CHGNet 0.3.0 (machine-learned potential) run on Zn2MgO3 (No. 36) finished: volume = 12.4 Å³ per atom
SevenNet-0 (machine-learned potential) run on Rb2Ba3Sr3 (R3m) finished: volume = 63.5 Å³ per atom
DFT-LDA run on MgNa2Se2 (No. 72), +2.4% uniaxial strain parallel to [001] finished: mean electron effective mass = 0.20 electron masses
rev-vdW-DF2 run on β-tin selenide finished: longest distance from Sn to its first shell of neighbours = 3.025 Å
DFT (r2SCAN) run on PbAl2SrO6 (No. 123) finished: formation energy = -2.47 eV per atom
DFT-LDA run on Heusler SnCo2Ti (No. 225) (remark: doubtful: the smearing may have much effect on the result) finished: net magnetic moment = 0.38 μB per atom [measured: net moment 0.492 μB/atom (at 5 K, by SQUID magnetometry, on a polycrystal)]
DFT (PBEsol) run on ZrTiO4 (I-4m2), +1% uniaxial strain along [110] finished: lattice constant a = 3.897 Å, lattice constant c = 10.11 Å, density = 4.393 g/cm³, mean distance to the nearest neighbour = 1.980 Å, shortest distance from O to its first shell of neighbours = 1.963 Å, longest distance from O to its first shell of neighbours = 2.167 Å [measured: unstrained ZrTiO4 (orthorhombic, Pbcn): density 5.15 g/cm³ (theoretical density from unit cell)]
DFT (PBEsol) run on TiHf2SiO8 (No. 119) finished: volume = 11.4 Å³ per atom
DFT-LDA run on B2 ZnY (No. 221) (remark: without LO-TO splitting) finished: highest zone-center phonon frequency = 147 cm⁻¹
HSE06@PBE run on CsNaGeCl6 (No. 216) finished: computed band gap = 2.80 eV
DFT-LDA run on InAlN2 (P-6m2) finished: computed smallest direct gap = 1.343 eV [measured: Al0.5In0.5N (alloy, wurtzite, P63mc): optical gap 2.56 eV (film, sputtered on sapphire, degenerate n-type 10^20-10^21 cm-3, Burstein-Moss shifted)]
AM05 run on RuFe (No. 166) (remark: not the ground state) finished: formation energy = 0.17 eV per atom